Computed values

Crystal & Space group & System & Method & Remark & Result & experiment \\
\hline
W3V2CN4 & Amm2, No. 38 & oxygen-on-nitrogen substitution (site 3 of 4), 1 in 20 & r2SCAN & doubtful: the average over energy may be far from the value at the Fermi level itself, and can even change the other way & density of states within about 0.4 eV of the Fermi level 0.399 states/eV per atom & - \\
Sr2LaCu9 & C2/m & - & optPBE-vdW & - & density of states within about 0.4 eV of the Fermi level 0.528 states/eV per atom & - \\
NbHf2TiC4 & R3m, No. 160 & (11-20) facet, 8.0 Å film & r2SCAN & - & density of states within about 0.2 eV of the Fermi level 0.285 states/eV per atom & - \\
Sn2AgRh2 & P4/mbm, No. 127 & - & AM05 & doubtful: it includes the strain energy of another functional's geometry & energy of formation -0.31 eV per atom & - \\
Ga4Se3S & Pmc2_1, No. 26 & - & rev-vdW-DF2 & - & computed widest gap near the Fermi level 0.970 eV; computed gap between filled and empty levels 0.970 eV & - \\
Pt2IrS6 & C2/m, No. 12 & neutral sulfur vacancy defect (next to 3 Pt), 27-atom cell & LDA & - & density of states within about 0.4 eV of the Fermi level 0.421 states/eV per atom & - \\
Si2CN4 & Aea2, No. 41 & nickel-on-silicon substitution, 12.5% Ni & PBEsol+U & - & net spin moment of the cell 3.996 μB; largest spin moment on one atom 1.923 μB & - \\
VCuO3 & Cm, No. 8 & (010) facet, 9.4 Å film & r2SCAN & doubtful: it includes the strain energy of another functional's geometry & surface energy 0.93 J/m² & - \\
VP4 & C2/c & - & r2SCAN & - & lattice constant a 5.243 Å; lattice constant b 10.95 Å; lattice constant c 5.841 Å; density 3.699 g/cm³; mean distance to the nearest neighbour 2.234 Å; β of the conventional cell 110.6 ° & a = 5.259, b = 10.997, c = 5.879 Å (structure refinement, on the paper's own axes) \\
LiYF4 & I41/a & neutral Y vacancy, 24-atom cell, from the pure elements & r2SCAN+D3(BJ) & doubtful: the cell, or its vacuum, may be too small for this result & defect formation energy 21.04 eV & - \\
Y2NiAs2 & P63/mmc & - & LDA & - & density of states within about 0.2 eV of the Fermi level 0.280 states/eV per atom & - \\
NbTiZr2N4 & P-6m2, No. 187 & (11-20) facet, 7.6 Å film & PBEsol & - & surface energy 2.75 J/m² & - \\
MoPd9Ag2 & P4/mmm & Pt substituting for Pd (site 1 of 4), 1 in 18 & r2SCAN+rVV10 & - & density of states within about 0.4 eV of the Fermi level 0.911 states/eV per atom & - \\
Al3InAs3Sb & P3m1, No. 156 & (11-20) facet, 8.3 Å film & HSE06 & - & electron affinity 3.56 eV & - \\
mercury sulfide (HgS) & P4_2/mnm, No. 136 & (101) facet, 14.4 Å film & r2SCAN+D3(BJ) & - & surface energy 0.11 J/m² & - \\
PdSr2Ba3 & Immm, No. 71 & (010) facet, 9.3 Å film & HSE06 & - & work function 2.42 eV & - \\
SnInMg2Sr & I4mm, No. 107 & (100) facet, 11.7 Å film & r2SCAN+SOC & - & density of states within about 0.2 eV of the Fermi level 0.277 states/eV per atom & - \\
CdK2O2 & Pbcn, No. 60 & (010) facet, 9.2 Å film & r2SCAN & - & computed band gap 1.55 eV & - \\
molybdenum diarsenide (MoAs2) & C2/m, No. 12 & (110) facet, 6.1 Å film & PBEsol & - & surface energy 1.32 J/m² & - \\
MgSbSe2I & C2/m, No. 12 & (100) facet, 6.6 Å film & LDA & - & electron affinity 4.73 eV & - \\
LiBaBi & P4/nmm & neutral Bi vacancy, 24-atom cell & PBEsol & doubtful & net spin moment of the cell 0.138 μB; largest spin moment on one atom 0.007 μB & - \\
CoSrO6At & P312, No. 149 & - & PET-MAD-S 1.6 (machine-learned potential) & without LO-TO splitting & top optical phonon 622 cm⁻¹ & - \\
Hf2S3Te & - & two-dimensional structure & HSE06 & - & electron affinity 4.78 eV & - \\
Nb8Pd & I4/mmm & neutral H interstitial, 27-atom cell & HSEsol & - & density of states within about 0.4 eV of the Fermi level 0.663 states/eV per atom & - \\
IrMoV14 & P4/mmm, No. 123 & neutral vanadium vacancy defect (site 5 of 5), 32-atom cell, from the pure elements & r2SCAN & - & defect formation energy 3.01 eV & - \\
HgPd5Se & P4/mmm, No. 123 & neutral interstitial palladium, 28-atom cell & PBEsol & - & density of states within about 0.4 eV of the Fermi level 0.479 states/eV per atom & - \\
AgCa5 & C2/m, No. 12 & neutral interstitial silver, 36-atom cell & HSE12s & - & density of states within about 0.4 eV of the Fermi level 0.824 states/eV per atom & - \\
GaAg2SrGe & I4mm, No. 107 & - & MACE-MPA-0 (machine-learned potential) & - & lowest optical phonon at the zone centre (negative if imaginary) 53.01 cm⁻¹ & - \\
W14NbTa & Cmmm, No. 65 & neutral tantalum on the tungsten site (site 2 of 6), 32-atom cell & HSE06 & - & density of states within about 0.4 eV of the Fermi level 0.296 states/eV per atom & - \\
NbSn3S8 & C2/m & - & r2SCAN & doubtful: it includes the strain energy of another functional's geometry & energy of formation -0.64 eV per atom & - \\
ZnSnGe2O6 & R3, No. 146 & - & LDA & - & density of states within about 0.4 eV of the Fermi level 0.127 states/eV per atom & - \\
Zr2Mo2C3 & R3m & neutral Mo vacancy (3-fold site), 28-atom cell, from the pure elements & r2SCAN & - & defect formation energy 2.56 eV & - \\